DFT results

crystal & space group & case & functional & remark & result & experiment \\
\hline
rock-salt CaO & Fm-3m & - & DFT (LDA) & - & longitudinal speed of sound 8.29 km/s; transverse speed of sound 4.94 km/s; Debye temperature 691 K & longitudinal speed of sound 8.155 km/s (rock salt, 298 K, Hill average of single-crystal constants, ultrasonic pulse), transverse speed of sound 4.928 km/s (rock salt, 298 K, Hill average of single-crystal constants, pulse ultrasonics), Debye temperature 673 K (298 K, from elastic constants, sound velocities) \\
cubic perovskite F$_{3}$KNi & - & - & DFT-r2SCAN & - & isotropic shear modulus 45.6 GPa; isotropic Young's modulus 116 GPa; isotropic Poisson's ratio 0.275; elastic constant C11 164 GPa; elastic constant C12 46.7 GPa; elastic constant C13 46.7 GPa & shear modulus 45.6 GPa (VRH average of elastic constants of Rousseau et al.), Poisson's ratio 0.273 (cubic perovskite, 298 K, Hill average of measured single-crystal elastic constants, ultrasonic pulse) \\
Fe3P & I-4 & - & PBE+D3 & - & elastic constant C33 344 GPa; elastic constant C44 100 GPa; elastic constant C66 108 GPa & - \\
hcp Gd & - & - & optB86b-vdW & - & lattice constant a 3.570 Å; lattice constant c 5.695 Å & a = 3.634, c = 5.781 Å (α, hP2, 298 K) \\
FeSb2O4 & P42/mbc & - & r2SCANh & - & calculated band gap 1.29 eV & - \\
MnO$_{4}$Pb$_{2}$ & P$\bar{4}$2$_{1}$c & - & DFT-PBEsol & - & volume 14.9 Å³ per atom & volume 14.98 Å³/atom (diffraction) \\
brownmillerite-type Ca$_{2}$Fe$_{2}$O$_{5}$ & - & - & PBEsol, at 300 K with vibrations, on the crystal relaxed again in that & - & volume 12.2 Å³ per atom & volume 12.40 Å³/atom (diffraction) \\
CsLiO$_{4}$S & Pnma & - & r2SCAN+rVV10 & - & energy of formation -2.10 eV per atom & - \\
diaspore (AlO(OH)) & Pnma & - & PBE+D3 & - & lattice constant a 9.451 Å; lattice constant b 2.854 Å; lattice constant c 4.389 Å & a = 9.421, b = 2.845, c = 4.401 Å (diffraction, on the paper's own axes) \\
Heusler Co$_{2}$GaTi & - & - & MS2 & - & volume 12.3 Å³ per atom & volume 12.50 Å³/atom (diffraction) \\
diopside (CaMgO$_{6}$Si$_{2}$) & - & - & RPBE & - & energy of formation -2.74 eV per atom & formation enthalpy -3198.6 kJ/mol (diopside, 298 K, converted from high-temperature calorimetric value, calorimetry) \\
BiMnO$_{3}$ & C2/c & - & DFT-PBEsol & the same as without the splitting, since it is a metal in PBEsol & highest phonon at Γ with LO-TO splitting 527 cm⁻¹ & - \\
B$_{6}$Ca & Pm$\bar{3}$m & - & HSEsol & - & lattice constant a 4.120 Å & a = 4.15 Å (B6Ca type (D21)) \\
scheelite-type CaMoO$_{4}$ & I4$_{1}$/a & - & DFT-PBE & the highest of several in any direction & LO phonon at Γ 883 cm⁻¹ & - \\
EuCd2P2 & P-3m1 & - & B3LYP & - & energy of formation -0.73 eV per atom & - \\
KI & Fm-3m & - & BLYP & - & energy of formation -1.59 eV per atom & formation enthalpy -78.3 kcal/mol (NaCl type, 298 K) \\
zircon-type DyO$_{4}$V & - & - & BEEF-vdW & - & lattice constant a 7.220 Å; lattice constant c 6.343 Å & a = 7.09, c = 6.27 Å (ZrSiO4 type) \\
rutile O$_{2}$Sn & P4$_{2}$/mnm & r2SCAN-optimized structure & DD-RSH-CAM with spin-orbit coupling & - & calculated least direct gap 4.14 eV & band gap 3.6 eV (bulk) \\
CrB-type YSi & Cmcm & - & r2SCAN+D4 & - & lattice constant a 4.274 Å; lattice constant b 10.531 Å; lattice constant c 3.830 Å & a = 4.251, b = 10.526, c = 3.826 Å (on the paper's own axes) \\
Cs$_{2}$Se$_{8}$Sn$_{3}$Zn & P2$_{1}$2$_{1}$2$_{1}$ & - & rVV10 & - & energy of formation -0.66 eV per atom & - \\
B2 AlNi & Pm$\bar{3}$m & - & r2SCAN+rVV10 & - & lattice constant a 2.857 Å & a = 2.89 Å (β, cP2) \\
dwornikite (NiSO$_{4}$·H$_{2}$O) & - & - & r2SCAN0 & - & bulk modulus 69 GPa & bulk modulus 63.4 GPa (single crystal, single-crystal XRD in a diamond-anvil cell to 2.3 GPa) \\
xenotime O$_{4}$PTb & - & - & B3LYP & - & energy of formation -3.26 eV per atom & formation enthalpy -1969 kJ/mol (powder, 298.15 K, oxide-melt solution calorimetry) \\
pyrite-type OsSe$_{2}$ & - & - & DFT-r2SCAN & - & volume 17.8 Å³ per atom & volume 17.52 Å³/atom (diffraction) \\
B2 NiTi & Pm$\bar{3}$m & - & DFT-PBE & - & net moment 0.00 μB per atom & - \\
hexagonal Mn$_{5}$Si$_{3}$ & - & - & revPBE+D3 & - & energy of formation -0.50 eV per atom & formation enthalpy -242 kJ/mol (298 K) \\
BaF$_{4}$Zn & Cmc2$_{1}$ & - & r2SCAN+D3 & - & elastic constant C33 86.8 GPa; elastic constant C44 20.3 GPa; elastic constant C66 30.3 GPa & - \\
δ-AsNaSe$_{2}$ & - & geometry from r2SCAN plus rVV10 nonlocal correlation & r2SCAN0 & - & calculated least direct gap 2.42 eV & AsNaSe2 (Pc): optical gap 1.87 eV (roughly, from a Tauc plot that assumes a direct gap, at room temperature, by diffuse reflectance, on a powder) \\
B20 GaPd & - & - & DFT-PBEsol & - & longitudinal speed of sound 4.84 km/s; transverse speed of sound 2.44 km/s; Debye temperature 333 K & - \\
tetradymite-type Sb2Te2Se & R-3m & - & B3LYP & it relaxed far from the starting structure & calculated least direct gap 1.63 eV & band gap 0.34 eV (296 K, optical transmission) \\
FeKO$_{2}$ & Pbca & - & LAK & - & calculated least direct gap 3.20 eV & - \\
CoCO3 & R-3c & - & r2SCANh & - & energy of formation -1.53 eV per atom & formation enthalpy -713 kJ/mol (298 K) \\